Computed values

crystal, symmetry, system, measured, theory, remark, result
GaAlAsSb, Pmm2, -2.4% biaxial strain in the (001) plane, -, r2SCAN meta-GGA, -, lattice constant a 4.084 Å; lattice constant b 4.089 Å; lattice constant c 6.041 Å; density 4.828 g/cm³; mean distance to the nearest neighbour 2.506 Å; shortest distance from Sb to its first shell of neighbours 2.599 Å
VF₅ (vanadium pentafluoride), "Cc, #9", at 1 GPa, -, r2SCAN+D3(BJ), -, computed smallest direct gap 3.765 eV
AlCNSi, "P3m1, #156", (0001) in-plane biaxial strain of -1.2%, -, r2SCAN meta-GGA, without LO-TO splitting, highest zone-center phonon 829 cm-1
zinc blende magnesium selenide, -, "+2.4% biaxial strain in (111), no Poisson relaxation", -, r2SCAN meta-GGA, -, "energy relative to the unstrained cell 10.53 meV/atom; mean in-plane stress, positive in tension 2.549 GPa"
AlNi₄Y, "Cmmm, #65", -, -, DFT (PBEsol), -, lowest optical phonon at the zone centre (negative if imaginary) 116.3 cm⁻¹
Ag₂In, "Cmcm, #63", -, -, PET-OMAD-S (machine-learned potential), -, volume 18.2 Å³/atom
RbAsCl3F, P1, -, -, HSE06+BSE, -, binding energy of the lowest direct exciton 1.762 eV; energy of the lowest bright exciton 3.075 eV; refractive index at 589 nm with excitons 1.909
CInNiRh₂, "P4/mmm, #123", same cell size and shape as MgRh₂NiC, -, DFT (PBEsol), -, density of states within about 0.2 eV of the Fermi level 0.700 states/eV per atom; largest spin moment on one atom 0.000 μB
3R-molybdenum disulfide, "R3m, #160", under uniaxial strain of +1% in the [0001] direction, "unstrained MoS2 (P63/mmc): thermal conductivity = 52 W/(m K) (298 K, few-layer), thermal conductivity = 50 W/(m K) (in the basal plane, bulk); unstrained MoS2 (phase not stated): thermal conductivity = 4.75 W/(m K) (along c, 298 K, bulk, approximate value)", PET-OMat-S+D3(BJ) (machine-learned potential), -, mean lattice thermal conductivity at 300 K 64.38 W/(m K); lattice thermal conductivity across the c axis at 300 K 95.35 W/(m K); lattice thermal conductivity along the c axis at 300 K 2.438 W/(m K); mean lattice thermal conductivity at 300 K with a single isotope of each element 77.08 W/(m K)
Ir₅Ta, "Cmmm, #65", (001) in-plane biaxial strain of +0.75%, -, HSE06 hybrid DFT, -, "density of states within about 0.2 eV of the Fermi level 0.390 states/eV per atom; energy relative to the unstrained cell 3.277 meV/atom; mean in-plane stress, positive in tension 4.710 GPa"
NbBS, R-3m, on the lattice of NbBSe, -, SCAN+rVV10, -, density of states within about 0.2 eV of the Fermi level 0.178 states/eV per atom
CdSiBi2, I-42d, -2% uniaxial strain along [100], -, DFT (PBEsol), without LO-TO splitting, highest zone-center phonon 298 cm-1
Be₂Li₃NaS₄, "Cm, #8", at 4 GPa, -, HSE06 hybrid DFT, -, lowest optical phonon at the zone centre (negative if imaginary) 125.8 cm⁻¹
Cu₂CoSnSe₄ (copper cobalt tin selenide), "I4̄2m, #121", -, -, sX-LDA, -, computed band gap 0.85 eV
BrCl₃Sn, "Pmn2₁, #31", at 4.5 GPa, -, PET-OMat-S+D3(BJ) (machine-learned potential), without LO-TO splitting, highest zone-center phonon 386 cm-1
HfMo₄TaW₂, "P4/mmm, #123", -, -, PET-MAD-S 1.6 (machine-learned potential), without LO-TO splitting, highest zone-center phonon 243 cm-1
VW2, I4/mmm, -, -, HISS, -, computed band gap 0.00 eV
HfO₆Sc₂Sr, "R3, #146", -, -, mBEEF, -, computed band gap 5.09 eV
La₂LiO₆Ru, "C2/m, #12", -, La2LiO6Ru (P21/c): volume = 12.20 Å³/atom (diffraction), HSEsol, not the ground state, volume 11.7 Å³/atom
La₂Mn₂O₃S₂, "I4/mmm, #139", -, -, DFT (PBEsol), not the ground state; without LO-TO splitting, highest zone-center phonon 542 cm-1
S₂SeTeTi₂, "P3m1, #156", -, -, HISS+SOC, -, computed band gap 0.00 eV
Ba₂S₂Se₂Ti, "I4/mmm, #139", -, -, PET-OMat-S (machine-learned potential), -, bulk modulus 51 GPa
Be₂MgS₄Zn, "P4̄2m, #111", (001) in-plane biaxial strain of +2%, -, DFT-LDA, without LO-TO splitting, highest zone-center phonon 551 cm-1
CIn₃N₃Si, "Pm, #6", -, -, DFT (PBEsol), -, hole mass (harmonic mean over directions) 0.306 m_e; shear modulus (Hill average) 74.47 GPa; Young's modulus (Hill average) 192.4 GPa; Poisson's ratio (Hill average) 0.292; Vickers hardness (empirical estimate) 11.24 GPa
ZnCd4S2Se3, R3m, +1% biaxial strain in the (0001) plane, -, HSE06 hybrid DFT, -, lowest optical phonon at the zone centre (negative if imaginary) 27.69 cm⁻¹
Al₄As₄InP, "R3m, #160", under uniaxial strain of -1.5% in the [0001] direction, -, DFT (PBEsol), doubtful, mean electronic relative permittivity 9.962; long-wavelength refractive index (mean over directions) 3.156
CoGe₂IrLu, "I4̄m2, #119", (001) in-plane biaxial strain of +1.5%, -, HSE06 hybrid DFT, without LO-TO splitting, highest zone-center phonon 306 cm-1
Mg2HfPt3, P4/mmm, -, -, MACE-MPA-0 (machine-learned potential), -, bulk modulus 138 GPa
CuRuTi₂, "Fm3̄m, #225", -, -, HSE06 hybrid DFT, -, density of states within about 0.2 eV of the Fermi level 0.534 states/eV per atom; mean Fermi velocity 3.815 10⁵ m/s; shear modulus (Hill average) 56.22 GPa; Young's modulus (Hill average) 153.2 GPa; elastic constant C11 230.5 GPa; elastic constant C12 164.0 GPa
tetragonal rutile tin dioxide, -, (110) in-plane biaxial strain of +2.4%, "unstrained SnO2 (rutile, P42/mnm): highest zone-centre phonon = 776 cm⁻¹ (B2g Raman)", DFT (PBEsol), without LO-TO splitting, highest zone-center phonon 700 cm-1
Cd₄STe₄Zn, "R3m, #160", "-1.5% biaxial strain in (112̄0), no Poisson relaxation", -, Stillinger-Weber (force field), without LO-TO splitting, highest zone-center phonon 346 cm-1
8H-silicon carbide, "P6₃mc, #186", (0001) in-plane biaxial strain of +1%, -, GFN1-xTB (tight binding), -, "energy relative to the unstrained cell 3.404 meV/atom; mean in-plane stress, positive in tension 4.761 GPa"